BHgInTi in P-3m1, #164
functional: r2SCAN meta-GGA
volume: 17.6 Å³/atom

O4PdSr3 in Pmmm, #47
functional: r2SCAN meta-GGA
volume: 15.7 Å³/atom

In2O7Si2 in P21/c, #14
functional: HSE06 hybrid DFT
volume: 11.9 Å³/atom
experiment: In2O7Si2 (C2/m): volume = 11.89 Å³/atom (300 K, diffraction)

Cs2Se4TiZn in Fddd, #70
functional: r2SCAN+rVV10
volume: 33.1 Å³/atom

TiNb2O6 in P42/mnm
functional: r2SCAN+U
volume: 11.3 Å³/atom

Cd30RaS31 in R-3, #148
functional: r2SCANh
volume: 20.6 Å³/atom

As2CoGe in Cmce, #64
functional: r2SCAN meta-GGA
volume: 15.8 Å³/atom

Ge3Hf2Sb2TeZr in P4/nmm, #129
functional: r2SCAN+rVV10
volume: 20.8 Å³/atom